At the HSE06 level, AgNa₃I₃Br (Pm-3m, #221) shows an incompressibility of 21 GPa. According to LDA, wurtzite SiGe (P6₃mc, #186) ([11-20]–[0001] shear strain: +2.4%) has a ΔE vs. the undeformed cell of 1.736 meV/atom and a shearing stress (τ) of 1.099 GPa. At the optB88-vdW level, CsIrSe2 (P63/mmc) (remark: without LO-TO splitting) shows a maximum zone-center phonon frequency (no LO-TO splitting) of 206 cm-1. According to r²SCAN, SrGe₂Te₃ (P-3m1, #164) (with the lattice vectors of SrSn₂Te₃) (remark: without LO-TO splitting) has a maximum zone-center phonon frequency (no LO-TO splitting) of 135 cm-1. In the lab, unstrained CrB (orthorhombic, Bf type, Cmcm) shows a band gap of 0 eV (metallic, no gap). At the HSE06 level, CrB (Cmcm, #63) ([100]–[010] shear strain: +3.6%) shows a calculated bandgap energy of 0.00 eV. According to r²SCAN, Sb₄AlNAs₄ (I-4, #82) (with the lattice vectors of Sb₄GaNAs₄) has a mean nearest-neighbor separation of 2.346 angstrom and a ⟨dNN⟩ (Al site, 4-fold coordination) of 2.450 angstrom. At the PBEsol level, MgRb₂I₃Cl (Immm, #71) shows a ΔEf of -1.61 eV per atom. According to r²SCAN, Ni6FeSb (Cmmm) (remark: without LO-TO splitting) has a maximum zone-center phonon frequency (no LO-TO splitting) of 286 cm-1. According to PBEsol, Sn₃CaSrO₈ (Cm, #8) has an incompressibility of 111 GPa. According to HSE06, GaHg₂CuTe₃S (Cm, #8) has an atomic volume of 28.9 A^3/atom. At the LDA level, GaNi₃Si₂ (P6/mmm, #191) shows an atomic volume of 12.5 A^3/atom. According to r2SCAN+SOC, NbTaSc₆O₂ (Fm-3m, #225) has a near-Fermi-level density of states (DOS, window half-width ≈ 0.2 eV) of 1.173 states/eV per atom. At the r2SCAN+rVV10 level, Ti₂Te₃ (R-3m, #166) (remark: without LO-TO splitting) shows a maximum zone-center phonon frequency (no LO-TO splitting) of 253 cm-1. At the PET-OMat-S (machine-learned potential) level, NbW2Pd3 (P4/mmm) shows a G_Hill of 103.0 GPa, a VRH Young's modulus of 266.1 GPa, an elastic constant C11 of 443.0 GPa, an elastic constant C12 of 76.64 GPa, an elastic constant C13 of 130.0 GPa and an elastic constant C33 of 361.1 GPa. At the r²SCAN level, Pt₃Ir (Pmmm, #47) shows an atomic volume of 15.0 A^3/atom. At the MACE-MPA-0 (machine-learned potential) level, SrNi2As2 (I4/mmm) (+3% biaxial strain in the (100) plane, other dimensions held) shows a ΔE vs. the undeformed cell of 13.32 meV/atom and an average in-plane stress (σxx + σyy)/2 (tensile > 0) of 3.622 GPa. At the PBEsol level, PdAg₃ (I4/mmm, #139) (remark: without LO-TO splitting) shows a maximum zone-center phonon frequency (no LO-TO splitting) of 194 cm-1. According to BEEF-vdW, NbV (Fd-3m, #227) (with the lattice vectors of TaNb) (remark: doubtful; without LO-TO splitting) has a maximum zone-center phonon frequency (no LO-TO splitting) of 182 cm-1. At the PBEsol level, CuLaBaS₂Se (Cmcm, #63) shows a hole effective mass (harmonic mean over directions) of 0.646 m_0. At the PBEsol level, Cu₂InScO₄ (P-3m1, #164) (1:1 superlattice) shows an atomic volume of 13.1 A^3/atom. In the lab, unstrained MgSe (zinc blende, F-43m) shows a band gap of 4.05 eV (300 K). At the RS-DDH level, NaCl-type MgSe (-2% [111] uniaxial strain) shows a calculated lowest direct bandgap of 3.519 eV. At the BEEF-vdW level, AlHgSeI (P3m1, #156) shows a calculated bandgap energy of 0.95 eV. At the r²SCAN level, InTi₂N (R-3m, #166) (with the lattice vectors of Hf₂InN) shows a frequency of the lowest Γ-point optical mode (negative values denote imaginary frequencies) of 68.97 cm-1. According to HSE06, Ni₂HfSi₂ (I4/mmm, #139) (under 10 GPa) (remark: without LO-TO splitting) has a maximum zone-center phonon frequency (no LO-TO splitting) of 548 cm-1. At the PBEsol level, CuIrHf (Cmcm, #63) (remark: without LO-TO splitting) shows a maximum zone-center phonon frequency (no LO-TO splitting) of 240 cm-1. At the HSE06 level, SnCuBa (P-6m2, #187) shows a ΔEf of -0.42 eV per atom. At the r²SCAN level, BiSrBS₄ (C2/m, #12) (+2.4% equibiaxial strain in (100)) shows an atomic volume of 24.5 A^3/atom. According to vdW-DF2, Sn₂Sr (P-3m1, #164) has a ΔEf of -0.54 eV per atom. According to HISS, Ag₂Hf (P6/mmm, #191) has a frequency of the lowest Γ-point optical mode (negative values denote imaginary frequencies) of 50.97 cm-1. According to r2SCAN+SOC, AlRu₃Nb₂ (Cmmm, #65) has a ΔEf of -0.52 eV per atom. As measured, AgInTe2 (I-42d) has a formation enthalpy of -115.1 kJ/mol (powder, 298 K, solid-state EMF at 420-489 K). According to MS0, AgInTe2 (R3m) has a ΔEf of -0.25 eV per atom. According to SevenNet-l3i5 (machine-learned potential), Al₂PSbO₈ (Cmmm, #65) has a ΔEf of -2.16 eV per atom.